Calculations on BaSn5S6 in Pmn21, No. 31 with HSE06 yield a calculated bandgap energy of 1.59 eV.
Calculations on Li2PdSn in F-43m, No. 216 with r2SCAN yield a calculated bandgap energy of 0.00 eV.
With HSE06, we obtain for PbTi3O7 in Cm a calculated bandgap energy of 3.31 eV.
Calculations on NbNOF6 in R3, No. 146 with r2SCAN+rVV10 yield a calculated bandgap energy of 2.79 eV.
Calculations on Ru2HfSi in Fm-3m with HSE06 yield a calculated bandgap energy of 0.85 eV.
Experiment gives Cu2CdSiS4 (orthorhombic, Pmn21) a band gap of 2.45 eV. Calculations on Cu2CdSiS4 in I-42m with HSE06 yield a calculated bandgap energy of 2.30 eV.
With HSE06, we obtain for LiTiRhSi in F-43m, No. 216 a calculated bandgap energy of 1.82 eV.
Calculations on Co3RhO6 in R3, No. 146 with DD-r2SCANH with spin-orbit coupling yield a calculated bandgap energy of 1.89 eV.
Experimentally, Se0.5Te0.5 (alloy, P3121) has an optical gap of 0.75 eV (approximate, nominal composition, optical absorption). With DD-r2SCANH with spin-orbit coupling, we obtain for TeSe in P3221, No. 154 a calculated bandgap energy of 0.90 eV.
Calculations on TlSmW2O8 in C2/c, No. 15 with HSE06 (remark: 4f levels left out) yield a calculated bandgap energy of 4.30 eV.
With r2SCAN, we obtain for Li3Pt4Ge in Im-3m, No. 229 a calculated bandgap energy of 0.00 eV.
Calculations on CH in Pnma with r2SCAN+rVV10 yield a calculated bandgap energy of 0.00 eV.
With HSE06, we obtain for Y2Bi2O7 in P21 a calculated bandgap energy of 2.36 eV.
With DD-r2SCANH with spin-orbit coupling, we obtain for Ga4Si2As2TeSe3 in P3m1, No. 156 a calculated bandgap energy of 1.10 eV.
With HSE06, we obtain for Cu3TaTe2Se2 in F-43m, No. 216 a calculated bandgap energy of 2.09 eV.
In the lab, ZnP2 (P41212) shows a band gap of 2.1 eV (single crystal, indirect gap). Calculations on ZnP2 in P41212 with r2SCANh yield a calculated bandgap energy of 2.16 eV.